Task: estimate the PET-OMat-S (machine-learned potential) result for N4 Nb1 Ta3 (Pmm2, No. 25).
Answer: Hill-averaged shear modulus G_H 218.5 GPa and Hill Young's modulus E_H 539.1 GPa

Task: estimate the DFT (PBEsol) result for 2H-aluminum nitride.
Answer: Hill-averaged shear modulus G_H 119.0 GPa, Hill Young's modulus E_H 298.2 GPa, total energy per atom referenced to the zinc-blende (B3) structure -22.26 meV per atom, Poisson's ratio ν_H in the Hill approximation 0.252 and H_V (empirical estimate) 17.98 GPa
As measured, it has a shear modulus of 137 GPa (ceramic, 298 K, hot-pressed), a Young's modulus of 310 GPa (ceramic, 99.8% purity), a Poisson's ratio of 0.239 (wurtzite) and a Knoop hardness of 1200 kgf/mm² (ceramic, 100 g load).

Q: What does PET-MAD-S 1.6 (machine-learned potential) give for Cd1 Cu3 S4 (P3m1, No. 156)?
A: The Hill-averaged shear modulus G_H is 17.70 GPa, the Hill Young's modulus E_H is 49.40 GPa, the C11 is 101.7 GPa, the C12 is 65.57 GPa, the C13 is 61.74 GPa and the C33 is 130.6 GPa.

Task: estimate the DFT-LDA result for Cd1 Te6 Zn5 (P3m1, No. 156).
Answer: Hill-averaged shear modulus G_H 23.13 GPa, Hill Young's modulus E_H 60.57 GPa, C11 85.01 GPa, C12 39.51 GPa and C13 30.51 GPa

Task: estimate the DFT-LDA result for R8 silicon (R-3, No. 148) (remark: doubtful).
Answer: Hill-averaged shear modulus G_H 62.12 GPa, Hill Young's modulus E_H 149.9 GPa, Poisson's ratio ν_H in the Hill approximation 0.207, H_V (empirical estimate) 9.380 GPa, polycrystalline longitudinal sound velocity 7.989 km s⁻¹ and transverse elastic wave velocity in the polycrystal 4.858 km s⁻¹
Experiment gives Si (Fd-3m) a shear modulus of 66.6 GPa (isotropic aggregate from single-crystal elastic constants), a Young's modulus of 169 GPa (along cantilever length), a Poisson's ratio of 0.23 (polycrystal), a Vickers hardness of 12 GPa and a longitudinal speed of sound of 9.04 km/s. Experiment gives Si (diamond, Fd-3m) a transverse speed of sound of 5845 m/s (298 K).

Task: estimate the EAM (force field) result for Ag1 Cu2 Ti1 (Fm-3m, No. 225).
Answer: Hill-averaged shear modulus G_H 24.65 GPa, Hill Young's modulus E_H 68.74 GPa, C11 112.3 GPa, C12 106.7 GPa, C44 69.38 GPa and Poisson's ratio ν_H in the Hill approximation 0.395

Task: estimate the MACE-MPA-0 (machine-learned potential) result for La1 Lu1 Rb2 S4 (C2/m, No. 12).
Answer: Hill-averaged shear modulus G_H 23.84 GPa, Hill Young's modulus E_H 59.24 GPa, Poisson's ratio ν_H in the Hill approximation 0.243, polycrystalline longitudinal sound velocity 3.983 km s⁻¹, transverse elastic wave velocity in the polycrystal 2.322 km s⁻¹ and elastic Debye temperature θ_D 250.2 K

Task: estimate the GFN1-xTB (tight binding) result for Mo1 S4 Zr1 (P-6m2, No. 187) (remark: doubtful: it relaxed to a cell whose proportions differ from the given one's by over 8%).
Answer: Hill-averaged shear modulus G_H 20.22 GPa, Hill Young's modulus E_H 53.87 GPa, C11 128.3 GPa, C12 55.00 GPa and C13 17.11 GPa

Task: estimate the SevenNet-0 (machine-learned potential) result for Al1 N6 Sc5 (C2/m, No. 12).
Answer: Hill-averaged shear modulus G_H 110.1 GPa and Hill Young's modulus E_H 278.2 GPa

Task: estimate the PET-OMat-S (machine-learned potential) result for Co1 Ni4 Si10 (Immm, No. 71).
Answer: Hill-averaged shear modulus G_H 44.99 GPa and Hill Young's modulus E_H 122.2 GPa

Q: What does PET-OMat-S (machine-learned potential) give for Ge1 Ni1 Pt2 (Pmn21, No. 31)?
A: The Hill-averaged shear modulus G_H is 32.61 GPa and the Hill Young's modulus E_H is 92.03 GPa.

Q: What does rigid-ion Morse (force field) give for pyrite-type titanium dioxide?
A: The Hill-averaged shear modulus G_H is 106.1 GPa, the Hill Young's modulus E_H is 277.3 GPa, the C11 is 387.8 GPa, the C12 is 164.3 GPa, the C44 is 102.5 GPa and the Poisson's ratio ν_H in the Hill approximation is 0.306.
Experimentally, TiO2 (rutile, P42/mnm) has a shear modulus of 111.5 GPa (polycrystal, 298 K) and a Poisson's ratio of 0.28. Experimentally, TiO2 (tetragonal) has a Young's modulus of 280 GPa.

Q: What does GFN1-xTB (tight binding) give for Cd1 Pb3 Te4 (I4/mmm, No. 139)?
A: The Hill-averaged shear modulus G_H is 37.18 GPa, the Hill Young's modulus E_H is 96.84 GPa, the frequency of the highest optical mode at Γ in the computed cell is 152.8 cm-1, the ΔE vs. P4/mmm order is -9.600 meV per atom and the Poisson's ratio ν_H in the Hill approximation is 0.302.

Q: What does PET-OMat-S (machine-learned potential) give for Al1 In1 N4 Sc2 (P3m1, No. 156)?
A: The Hill-averaged shear modulus G_H is 53.97 GPa, the Hill Young's modulus E_H is 143.5 GPa, the C11 is 227.1 GPa, the C12 is 111.5 GPa, the C13 is 107.6 GPa and the C33 is 170.5 GPa.

Task: estimate the PET-MAD-S 1.6 (machine-learned potential) result for Ge1 Si1 V1 (I4mm, No. 107).
Answer: Hill-averaged shear modulus G_H 127.9 GPa, Hill Young's modulus E_H 301.4 GPa, C11 236.8 GPa, C12 119.5 GPa, C13 88.36 GPa and C33 347.6 GPa

Q: What does PET-OMat-S (machine-learned potential) give for B3 Ga1 N3 Sb1 (R3m, No. 160)?
A: The Hill-averaged shear modulus G_H is 36.46 GPa, the Hill Young's modulus E_H is 94.14 GPa, the C11 is 265.3 GPa, the C12 is 71.46 GPa, the C13 is 46.61 GPa and the C33 is 49.14 GPa.

Q: What does rigid-ion Morse (force field) give for Ge2 O5 Zn1 (P-1, No. 2)?
A: The Hill-averaged shear modulus G_H is 69.92 GPa, the Hill Young's modulus E_H is 172.1 GPa, the Poisson's ratio ν_H in the Hill approximation is 0.231, the polycrystalline longitudinal sound velocity is 5.915 km s⁻¹, the transverse elastic wave velocity in the polycrystal is 3.500 km s⁻¹ and the elastic Debye temperature θ_D is 526.0 K.

Q: What does MACE-MPA-0 (machine-learned potential) give for C2 Si1 W1 (I-42d, No. 122)?
A: The Hill-averaged shear modulus G_H is 61.53 GPa, the Hill Young's modulus E_H is 166.9 GPa, the C11 is 287.6 GPa, the C12 is 185.1 GPa, the C13 is 160.2 GPa and the C33 is 203.8 GPa.

Q: What does MACE-MPA-0+D3(BJ) (machine-learned potential) give for B1 barium sulfide?
A: The Hill-averaged shear modulus G_H is 26.63 GPa, the Hill Young's modulus E_H is 66.89 GPa, the C11 is 99.50 GPa, the C12 is 18.72 GPa, the C44 is 20.03 GPa and the Poisson's ratio ν_H in the Hill approximation is 0.256.

Q: What does EAM (force field) give for Co5 Fe2 Ni3 (P3m1, No. 156)?
A: The Hill-averaged shear modulus G_H is 59.60 GPa, the Hill Young's modulus E_H is 159.7 GPa, the C11 is 254.7 GPa, the C12 is 156.4 GPa, the C13 is 93.91 GPa and the C33 is 301.6 GPa.

Task: estimate the PET-OMat-S (machine-learned potential) result for Ba2TiTaO6 (P4/mmm).
Answer: Hill-averaged shear modulus G_H 96.56 GPa, Hill Young's modulus E_H 240.6 GPa, C11 309.8 GPa, C12 95.96 GPa, C13 89.73 GPa and C33 257.0 GPa

Task: estimate the LAK result for barium hydride fluoride (F-43m, No. 216).
Answer: Hill-averaged shear modulus G_H 23.53 GPa, Hill Young's modulus E_H 60.27 GPa, C11 73.99 GPa, C12 31.70 GPa and C44 25.27 GPa

Q: What does MACE-MPA-0 (machine-learned potential) give for Li5TaS5 (C2/m)?
A: The Hill-averaged shear modulus G_H is 24.03 GPa, the Hill Young's modulus E_H is 61.25 GPa, the Poisson's ratio ν_H in the Hill approximation is 0.274, the polycrystalline longitudinal sound velocity is 5.013 km s⁻¹, the transverse elastic wave velocity in the polycrystal is 2.795 km s⁻¹ and the elastic Debye temperature θ_D is 350.6 K.

Task: estimate the DFT (PBEsol) result for Pb2 S1 Se2 Sn1 (Immm, No. 71).
Answer: Hill-averaged shear modulus G_H 31.33 GPa, Hill Young's modulus E_H 79.32 GPa, Poisson's ratio ν_H in the Hill approximation 0.266, polycrystalline longitudinal sound velocity 3.629 km s⁻¹, transverse elastic wave velocity in the polycrystal 2.050 km s⁻¹ and elastic Debye temperature θ_D 226.7 K

Q: What does DFT (PBEsol) give for Bi1 Cd1 K1 (P4/nmm, No. 129)?
A: The Hill-averaged shear modulus G_H is 10.73 GPa, the Hill Young's modulus E_H is 27.70 GPa, the C11 is 44.37 GPa, the C12 is 13.93 GPa, the C13 is 13.11 GPa and the C33 is 32.00 GPa.

Task: estimate the DFT (PBEsol) result for cubic tantalum carbide (remark: doubtful).
Answer: Hill-averaged shear modulus G_H 230.8 GPa, Hill Young's modulus E_H 566.6 GPa, Poisson's ratio ν_H in the Hill approximation 0.228, polycrystalline longitudinal sound velocity 6.693 km s⁻¹, transverse elastic wave velocity in the polycrystal 3.974 km s⁻¹ and elastic Debye temperature θ_D 589.8 K
Experiment gives it a shear modulus of 221 GPa, a Young's modulus of 560 GPa, a Poisson's ratio of 0.24 (298 K) and a Debye temperature of 572 K (NaCl type, from elastic constants).

Task: estimate the PBE+D3(BJ) result for Hf1 S4 Ti1 (P-3m1, No. 164).
Answer: Hill-averaged shear modulus G_H 31.80 GPa, Hill Young's modulus E_H 76.43 GPa, C11 148.6 GPa, C12 28.25 GPa, C13 9.02 GPa and C33 50.90 GPa

Task: estimate the MACE-MPA-0 (machine-learned potential) result for O8 Ta2 Ti1 W1 (Pm, No. 6) (remark: doubtful: it relaxed to a cell whose proportions differ from the given one's by over 8%).
Answer: Hill-averaged shear modulus G_H 59.17 GPa, Hill Young's modulus E_H 158.9 GPa, Poisson's ratio ν_H in the Hill approximation 0.343, polycrystalline longitudinal sound velocity 5.461 km s⁻¹, transverse elastic wave velocity in the polycrystal 2.672 km s⁻¹ and elastic Debye temperature θ_D 389.8 K

Task: estimate the PET-MAD-S 1.6 (machine-learned potential) result for NbC (Fm-3m) (on the lattice of HfC).
Answer: Hill-averaged shear modulus G_H 138.7 GPa, Hill Young's modulus E_H 348.1 GPa, C11 454.2 GPa, C12 128.1 GPa, C44 124.5 GPa and Poisson's ratio ν_H in the Hill approximation 0.255
When unstrained NbC (Fm-3m) is measured, the shear modulus is 167 GPa (average shear modulus), the Young's modulus is 580 GPa and the Poisson's ratio is 0.22 (298 K). When unstrained NbC (rock salt, Fm-3m) is measured, the C11 is 620 GPa (single crystal), the C12 is 200 GPa (single crystal) and the C44 is 150 GPa (single crystal).

Task: estimate the PET-OMat-S (machine-learned potential) result for Zr2AgIn (P4mm).
Answer: Hill-averaged shear modulus G_H 14.12 GPa, Hill Young's modulus E_H 40.09 GPa, C11 91.22 GPa, C12 87.94 GPa, C13 83.66 GPa and C33 81.89 GPa

Q: What does Stillinger-Weber (force field) give for Cd4SSe2Te (P3m1)?
A: The Hill-averaged shear modulus G_H is 28.34 GPa, the Hill Young's modulus E_H is 71.70 GPa, the C11 is 87.86 GPa, the C12 is 32.27 GPa, the C13 is 30.02 GPa and the C33 is 97.89 GPa.

Q: What does PET-OMat-S (machine-learned potential) give for Mo1 N2 Ti1 (P-6m2, No. 187)?
A: The Hill-averaged shear modulus G_H is 182.2 GPa, the Hill Young's modulus E_H is 454.1 GPa, the frequency of the highest optical mode at Γ in the computed cell is 613.8 cm-1, the ΔE vs. P63/mmc order is 2.744 meV per atom, the Poisson's ratio ν_H in the Hill approximation is 0.246 and the polycrystalline longitudinal sound velocity is 8.682 km s⁻¹.